monoclinic NbMoS4 (Cm), isolated sheet, 1 ML
functional: rVV10
electron work function: 6.15 eV

(0001)-oriented 4H-gold surface (P63/mmc), film 11.9 angstroms in thickness
functional: PBE
electron work function: 5.21 eV
experimental value: Au (phase not stated): work function = 5.1 eV (measured in UHV)

(010)-oriented orthorhombic Hf2ZrCN2 surface (Imm2), film 9.2 angstroms in thickness
functional: PBE
electron work function: 2.49 eV

(11-20)-oriented trigonal CuAgInSn surface (P3m1), film 6.4 angstroms in thickness
functional: PBEsol
electron work function: 4.27 eV

(010)-oriented orthorhombic PtPdGe2 surface (Pmn21), film 5.7 angstroms in thickness
functional: PBE
electron work function: 4.57 eV

(11-20)-oriented trigonal RuCoNiGe6 surface (P3m1), film 4.1 angstroms in thickness
functional: PBE
electron work function: 4.46 eV

(010)-oriented monoclinic Zr4CN3 surface (C2/m), film 6.4 angstroms in thickness
functional: PBE
electron work function: 3.37 eV

Si5C2Ge3 (I-4m2), (100) surface, 7.1 Å film
functional: LDA
electron work function: 4.79 eV

(100)-oriented monoclinic TiTaSi4 surface (C2/m), film 6.8 angstroms in thickness
functional: r2SCAN
electron work function: 4.38 eV

orthorhombic chromium monoboride (CrB) (Cmcm), (001) surface, film 11.6 angstroms in thickness
functional: r2SCAN
remark: doubtful
electron work function: 4.89 eV
experimental value: CrB (Cmcm): work function = 3.03 eV (298 K)

WSSe, Cl dopant on a S site (ClS) in a sheet, on 1 of 12 sublattice sites
functional: PBE
remark: doubtful
electron work function: 3.45 eV

TaMo, (100)-cut slab, thickness ≈ 10 Å
functional: PBE
electron work function: 3.87 eV

PdAu, (110) film, about 10 Å thick ({100} on the underlying cubic axes), with Pt for the outermost Au
functional: PBEsol
remark: doubtful
electron work function: 5.55 eV

(100)-oriented monoclinic NiCu6 surface (C2/m), film 4.2 angstroms in thickness
functional: MS2
electron work function: 4.77 eV

(100)-oriented orthorhombic molybdenum digermanide surface, film 6.3 angstroms in thickness
functional: LDA
electron work function: 4.93 eV

(010)-oriented monoclinic Ba2SrSi6 surface (C2/m), film 6.0 angstroms in thickness
functional: PBEsol
electron work function: 3.44 eV

TaSiC2 (P63mc), (11-20) surface, 8.0 Å film
functional: PBE
electron work function: 3.95 eV

LaNi2SiGe (I4mm), (110) surface, 8.2 Å film
functional: LDA
electron work function: 4.05 eV

(11-20)-oriented rhombohedral HfNbCN surface (R3m), film 9.6 angstroms in thickness
functional: PBE
electron work function: 3.36 eV

(110)-oriented orthorhombic CoNiGeSi surface (Pmm2), film 6.7 angstroms in thickness
functional: r2SCAN
remark: doubtful: the cell's symmetry or starting geometry may have kept it from a lower structure
electron work function: 4.77 eV

(110)-oriented tetragonal SrCu2Sb2 surface (P4/nmm), film 4.5 angstroms in thickness
functional: r2SCAN+SOC
electron work function: 3.94 eV

(001)-oriented orthorhombic PtSn4 surface (Ccce), film 6.5 angstroms in thickness
functional: r2SCAN
electron work function: 4.33 eV
experimental value: PtSn4 (orthorhombic PtSn4, Ccce): work function = 4.7 eV (film, (010) face, photoemission secondary electron cut-off)

(11-20)-oriented hexagonal TiCu surface (P-6m2), film 5.3 angstroms in thickness
functional: PBEsol
electron work function: 3.35 eV

NiFe (Pmmn), (100) surface, 5.0 Å film
functional: r2SCAN
electron work function: 4.16 eV